| Compound | Symmetry | Case | Method | Remark | Result | expt. |
|---|---|---|---|---|---|---|
| Cs2LiSbBr6 | Amm2, #38 | [001], [100] shear strain component = +2.25% | PBE | - | mean nearest-neighbour distance 2.923 Å; shortest center-to-vertex distance in the Li coordination polyhedron 2.788 Å; distance from lithium to the furthest atom in its first coordination sphere 3.231 Å | - |
| Nd2Hf2O7 | Fd-3m | - | LDA+U | - | maximum local spin moment 2.851 μ_B | ordered moment 0.62 μB (pyrochlore, powder, for Nd, 0.1 K, neutron diffraction) |
| ordered In0.5Ga0.5S | P-6m2, #187 | - | PBE+D3(BJ) | - | formation energy per atom -0.63 eV per atom | - |
| CoNi3 | P63/mmc | - | PBEsol | - | electronic DOS in a window of about ±0.2 eV centered on the Fermi energy 1.531 states/eV per atom; spin polarisation of the electronic states near the Fermi level -78.71 %; maximum local spin moment 1.746 μ_B | CoNi3 (alloy, Fm-3m): ordered moment 1.9 μB (for Co, neutron diffuse scattering) |
| NiAs-type MoN | P63/mmc | -1.5% uniaxial strain along [0001] | PBEsol | - | theoretical energy gap 0.00 eV | unstrained MoN (hexagonal, ordered, P63mc): band gap 0 eV (a metal, no gap) |
| ordered Ga0.25Al0.75Sb | Pmm2, #25 | under 4 GPa | PET-OMAD-S (machine-learned potential) | - | volume 22.0 Å^3/atom | - |
| YLuO3 | P-3m1, #164 | - | PBEsol | - | theoretical Eg^dir 3.943 eV | - |
| PtAgCuCo | Pmmm, #47 | - | WC | - | theoretical energy gap 0.00 eV | - |
| PtNi3HfSi | P3m1 | - | vdW-DF2 | doubtful: it includes the strain energy of another functional's geometry | formation energy per atom -0.25 eV per atom | - |
| MgZn2Te3 | Imm2 | - | PBEsol | without LO-TO splitting | highest Γ-point phonon frequency 261 cm-1 | - |
| ordered CrS0.5Se0.5 | P4mm, #99 | cell parameters taken from Fe2SSe | LDA | - | electronic DOS in a window of about ±0.2 eV centered on the Fermi energy 0.918 states/eV per atom; average vF 2.371 10⁵ m/s; spin polarisation of the electronic states near the Fermi level 44.82 %; maximum local spin moment 0.428 μ_B | - |
| hexagonal GeO2 | - | (0001) in-plane biaxial strain of +2.4%, no out-of-plane cell relaxation | PET-OMat-S (machine-learned potential) | - | strain energy Es 4.049 meV/atom; average of the two in-plane principal stresses (tension taken as positive) 1.816 GPa | - |
| SrAl2TiO6 | R32, #155 | - | rigid-ion Morse (force field) | - | volume 10.6 Å^3/atom | - |
| PbSiGe2 | P-4m2, #115 | cell parameters taken from SnSiGe2 | PET-OMAD-S (machine-learned potential) | - | elastic constant C44 29.62 GPa | - |
| ReMoO5 | Cc, #9 | -2% equibiaxial strain in (100) | PBE | - | distance from rhenium to the furthest atom in its first coordination sphere 2.082 Å; perpendicular strain ε⊥ along the (100) normal 1.074 % | - |
| B2NP | R3m, #160 | - | PBEsol | - | volume 8.7 Å^3/atom | - |